{"compound": "BiZn(OH)Te2·3H2O", "space_group": "Cm", "method": "HSE06 with spin-orbit coupling", "fraction of the CBM spin texture along a single axis (HSE06) [%]": 57, "CBM spin splitting (HSE06) [meV]": 76, "bandgap calculated using HSE06 with SOC [eV]": 0.71, "HSE06 spin splitting at the valence band maximum [meV]": 192, "linear spin-splitting coefficient at the conduction band minimum (HSE06) [eV Å]": 1.33, "overall single-axis fraction of the CBM spin texture (HSE06) [%]": 57}
{"compound": "α-Ta2C", "space_group": "P-3m1", "method": "r²SCAN", "formation enthalpy [eV/atom]": -0.70, "expt.": "formation enthalpy -200.4 kJ/mol, or -0.6924 eV/atom (powder, 298 K, torsion-effusion CO equilibrium pressures at 1740-1900 K)"}
{"compound": "ZnZr6Cl12", "space_group": "R-3", "method": "r²SCAN", "volume per atom [A^3/atom]": 24.7}
{"compound": "In3SiO6", "space_group": "Cmc21, No. 36", "method": "r²SCAN", "density [g/cm^3]": 6.21, "E_compound − E_competing phases [meV atom⁻¹]": 151, "E_coh [eV/atom]": 4.89, "density of states at the Fermi energy [per eV per atom]": 0.12}
{"compound": "(0001)-oriented Mo2O3 surface", "space_group": "R-3c, No. 167", "method": "r²SCAN", "γ_surf [J/m^2]": 3.29}
{"compound": "Ag2AuIrS4", "space_group": "Pbam, No. 55", "method": "HSE", "computed minimum direct energy gap [eV]": 1.66, "density [g/cm^3]": 7.63}
{"compound": "altaite (PbTe)", "system": "nonmagnetic calculation", "method": "r2SCAN+rVV10", "density [g/cm^3]": 8.12, "E_coh [eV/atom]": 3.29, "expt.": "PbTe (Fm-3m): cohesive energy 465 kJ/mol (heats of formation); PbTe (NaCl structure, Fm-3m): density 8.25 g/cm³"}
{"compound": "(001)-oriented Cu3VTe4 surface", "space_group": "I-4c2, No. 120", "method": "r²SCAN", "γ_surf [J/m^2]": 0.06}
{"compound": "KUS3", "space_group": "Cmcm, No. 63", "method": "HSE", "computed Eg [eV]": 2.05}
{"compound": "(110)-oriented CuZnS2 surface", "space_group": "I-42d, No. 122", "method": "r²SCAN", "WF [eV]": 6.05}
{"compound": "Tl2Pd3PtTe6", "space_group": "P-3m1, No. 164", "method": "r2SCAN+rVV10", "B0 [GPa]": 37}
{"compound": "LaThSbTe", "space_group": "R3m, No. 160", "system": "spin-orbit: if heavy", "method": "the Boltzmann equation for a metal (r2SCAN, scaled by Ziman's formula, with PBEsol's spin-orbit correction)", "phonon-limited resistivity at 77 K from the Ziman formula (r2SCAN, including any spin-orbit correction) [μΩ cm]": 7.38}
{"compound": "Zr4Ti5As2", "space_group": "Pbam, No. 55", "method": "DFT-LDA", "magnetic moment [μB per atom]": 0.00}
{"compound": "Al5Sb3Te3", "space_group": "Pmm2, No. 25", "method": "r2SCAN+rVV10", "B0 [GPa]": 41}
{"compound": "ReGaGe", "space_group": "I4mm", "method": "r²SCAN", "r2SCAN Boltzmann-transport lattice thermal conductivity κl along the best-conducting direction at 300 K [W/(m·K)]": 16.69}
{"compound": "TcC", "space_group": "P-6m2, No. 187", "method": "r²SCAN", "density [g/cm^3]": 9.34, "E_coh [eV/atom]": 6.88, "density of states at the Fermi energy [per eV per atom]": 0.349}